DFT results

Formula; Space group; Case; Functional; Remark; Result; experimental value
SrAl2O4; P21; -; r2SCAN; -; atomic volume 13.7 Å³/atom; volume 13.71 Å³/atom (diffraction)
Sr5Si2N6; #15; -; r2SCAN; -; atomic volume 16.6 Å³/atom; -
Mn3C; #62; -; r2SCAN; -; "modulus of rigidity 86 GPa; Young's modulus 208 GPa"; -
AlZn2CuS4; #82; -; r2SCAN; -; "mass density 3.83 g/cm3; energy of cohesion 3.75 eV per atom"; -
Ir4WV3; #65; -; r2SCAN; -; theoretical electronic band gap 0.00 eV; -
Si2BP; #115; -; r2SCAN; -; "mass density 2.67 g/cm3; energy of cohesion 4.91 eV per atom; density of states at the Fermi energy 0.035 per eV per atom"; -
Hf15SiO32; #115; -; r2SCAN+rVV10; -; B_0 216 GPa; -
MoHfN2; #62; -; r2SCAN; -; E_f -1.26 eV per atom; -
Nb5S8; #149; (0001) facet; r2SCAN+rVV10; -; vacuum work function 6.18 eV; -
CaScSb; P4/nmm; -; r2SCAN; the magnetic order is undecided; "largest atomic magnetic moment 0.43 Bohr magnetons; μ_0M_s 0.00 T; modulus of the electron spin polarization P(E_F) 0.00 %; energy of the lowest non-ferromagnetic order relative to the ferromagnetic state -1 meV per magnetic atom"; -
Bi3AcS6; #11; -; r2SCAN+rVV10; -; B_0 52 GPa; -
CdPb3Se4; #221; (210) facet; r2SCAN+rVV10; -; γ_surf 0.43 J/m^2; -